Calculated properties

According to r2SCAN+D3(BJ), GaAcCaO4 [I4mm] has an energy of formation of -3.04 eV/atom.

According to GAM, Ni2W [Immm] has an energy of formation of 0.04 eV/atom.

According to r²SCAN, Pt4S3O [I-42m] has an energy of formation of -0.50 eV/atom.

At the mBEEF level, TlYGeCl6 [P312] shows an energy of formation of -1.75 eV/atom.

At the PBEsol level, BiScO4 [C2/c] shows an energy of formation of -1.99 eV/atom.

According to OFR2, InPtRh2B [P4/mmm] has an energy of formation of -0.39 eV/atom.

At the r2SCAN+rVV10 level, SbBiTeSe2 [Cm] (remark: doubtful: it includes the strain energy of another functional's geometry) shows an energy of formation of -0.28 eV/atom.

According to revTPSS, CaInGe [P3m1] (remark: doubtful: it includes the strain energy of another functional's geometry) has an energy of formation of -0.41 eV/atom.

At the BEEF-vdW level, MoLaNAs [P4/nmm] shows an energy of formation of -0.64 eV/atom.

According to LAK, PbSn2Te3 [P6322] has an energy of formation of -0.22 eV/atom.

According to PET-OMat-S (machine-learned potential), ZnHfIn [I4mm] has an energy of formation of -0.09 eV/atom.

According to r²SCAN, SnTaTiSe6 [P3m1] (remark: doubtful: it includes the strain energy of another functional's geometry) has an energy of formation of -0.84 eV/atom.

At the PBEsol level, GaCu2BS4 [I-42m] shows an energy of formation of -0.49 eV/atom.

At the LDA level, Pt2TaS3Se3 [P3m1] (remark: doubtful: it includes the strain energy of another functional's geometry) shows an energy of formation of -0.58 eV/atom.

According to r²SCAN, monoclinic CaSi2O5 has an energy of formation of -3.12 eV/atom. In the lab, CaSi2O5 (P-1) shows a formation enthalpy of -2483 kJ/mol (by high-temperature oxide melt calorimetry).

At the r²SCAN level, AlNi2Ti [P63/mmc] shows an energy of formation of -0.57 eV/atom.

According to PBEsol, Y2Ir2In [Immm] has an energy of formation of -0.74 eV/atom.

According to PET-OMat-S (machine-learned potential), Zr3Ta2HfN6 [P-6m2] has an energy of formation of -1.54 eV/atom.

At the PBEsol level, Cd2MgBeTe4 [P-42m] shows an energy of formation of -0.45 eV/atom.

At the PET-OMat-S (machine-learned potential) level, Nb2TaSiC4 [P3m1] shows an energy of formation of 0.09 eV/atom.

According to r²SCAN, PdGe2TeS4Se [P1] (remark: doubtful: it includes the strain energy of another functional's geometry) has an energy of formation of -0.25 eV/atom.

At the PBEsol level, SnInCu [P2/m] shows an energy of formation of 0.04 eV/atom.

According to PBEsol, Al4PAsSb2 [Cm] has an energy of formation of -0.25 eV/atom.

At the PBEsol level, ZnBeSe2 [Pna21] shows an energy of formation of -0.73 eV/atom.